First-principles data

Boltzmann equation in PET-MAD, on a structure that the potential relaxed and DFT didn't predicts that SnF$_{4}$ [#139] (temperature: 300) has a mean lattice thermal conductivity κ$_{L}$ at 300 K (BTE, machine learning potential) of 6.08 W/mK, a lattice contribution to the thermal conductivity at 300 K, maximum over all directions (Boltzmann transport, machine-learnt potential) of 8.43 W/mK, a MLIP-BTE phonon thermal conductivity at 300 K, minimised over all directions of 1.40 W/mK, a lattice thermal conductivity anisotropy ratio κ$_{max}$/κ$_{min}$ at 300 K (BTE, machine-learned potential) of 6.04, an average lattice thermal conductivity without isotope scattering at 300 K from the Boltzmann transport equation with a machine-learned interatomic potential of 6.11 W/mK and a mean frequency-normalised phonon linewidth at 300 K from MLIP-based Boltzmann transport of 3.18 %. r2SCAN, from the optical spectrum predicts that Cu$_{7}$Ge$_{2}$ [#189] has a ħω_p (Drude) of 6.16 eV. DFT (r2SCAN) predicts that SiTe$_{2}$ [#33] has a net magnetic moment μ of 0.00 μB per atom. r2SCAN+rVV10 gives InO(NO$_{3}$) [#13] a density ρ of 4.28 g/cc, a formation energy ΔE$_{cp}$ relative to the most competing phases of 31 meV per atom and a cohesive energy of the solid of 4.05 eV per atom. Meep, on r2SCAN+D4 with the gap of HSE06 predicts that AgInTeSe [#24] (gap: HSE06, wavelength: 248, period: 100, width: 30, height: 150) has an extinction ratio of the wire grid at 248 nm of 49.9 dB and a WGP transmission T (λ = 248 nm) of 42 %. DFT (r2SCAN) predicts that KCuTe2Se2 [P21] has a V/N of 29.9 Å^3/atom. DFT (r2SCAN) gives Sc$_{4}$NbN$_{5}$ [#87] a V/N of 11.1 Å^3/atom. hybrid DFT (HSE06) gives Pt$_{2}$SnO$_{6}$ [#12] a calculated direct band gap of 1.85 eV, a density ρ of 8.48 g/cc and a formation energy ΔE$_{cp}$ relative to the most competing phases of 36 meV per atom. r2SCAN+rVV10 predicts that ZnSnP$_{2}$ [#115] has a calculated direct band gap of 0.95 eV. In the lab, ZnSnP2 (chalcopyrite, I-42d) shows a band gap of 1.45 eV. r2SCAN with independent particles and HSE06's gap, where absorption reaches 1 per μm gives KUS$_{3}$ [#194] an absorption onset (α = 1 μm⁻¹) of 1.90 eV. r2SCAN+rVV10 predicts that MgCdZn2Te4 [R3m] has a net magnetic moment μ of 0.00 μB per atom. DFT (r2SCAN) predicts that Sr2CuNb5O10 [Pma2] has a V/N of 13.0 Å^3/atom. r2SCANh predicts that La$_{2}$GaN$_{3}$ [#15] has a calculated direct band gap of 2.79 eV, a calculated fundamental gap including spin–orbit effects of 2.66 eV, a density ρ of 6.95 g/cc and a formation energy ΔE$_{cp}$ relative to the most competing phases of -23 meV per atom. As measured, La2GaN3 (phase not stated) has a density of 6.97 g/cm³ (167 K, calculated from X-ray cell). r2SCAN+rVV10 predicts that ZrRuIrIn [F-43m] has a formation energy from the elements of -0.67 eV per atom. r2SCAN+rVV10 predicts that LiMgAgSi [#216] has a formation energy from the elements of -0.12 eV per atom. DFT (PBEsol) predicts that ScMgGaAl$_{5}$ [#123] has a formation energy from the elements of -0.22 eV per atom. r2SCANh predicts that YMg$_{5}$Al$_{9}$C$_{10}$ [#8] has an ε$_{∞}$ of 7.68, a lowest optical phonon frequency at Γ of 105 1/cm and a frequency of the highest optical mode at the Γ point (LO–TO splitting included) of 831 1/cm. DFT (r2SCAN) gives RaSiO$_{3}$ [#19] a net magnetic moment μ of 0.00 μB per atom. DFT (r2SCAN) gives a (10-10) slab of Os$_{3}$IrB$_{4}$ [#187] a surface formation energy of 2.68 J m⁻². r2SCAN+U predicts that LiCu$_{3}$Ti$_{2}$O$_{6}$ [#193] has an ε$_{∞}$ of 6.27, a lowest optical phonon frequency at Γ of -23 1/cm and a frequency of the highest optical mode at the Γ point (LO–TO splitting included) of 772 1/cm. DFT (r2SCAN) predicts that a (001) slab of V$_{2}$SiO$_{5}$ [#70] has an ionisation energy of 4.59 eV. a Pourbaix diagram (r2SCAN, with tabulated energies of ions and oxides) gives layered LiTiO$_{2}$ [#166] (pH: 7) a ΔG$_{pbx}$ (pH 7, 0 V) of 0.35 eV per atom, an atomic fraction lost to dissolution or gas evolution at pH 7 and 0 V (excluding O and H) of 50 % and a Pilling–Bedworth ratio for the O-containing solids formed at pH 7 and 0 V of 0.9. DFT (r2SCAN) gives the (001) surface of Hf4Si3AsTe4 [P-42m] a surface formation energy of 0.06 J m⁻². hybrid DFT (HSE06) predicts that Tl2SrTe2 [P-3m1] has a calculated direct band gap of 1.90 eV and a calculated fundamental gap including spin–orbit effects of 1.18 eV.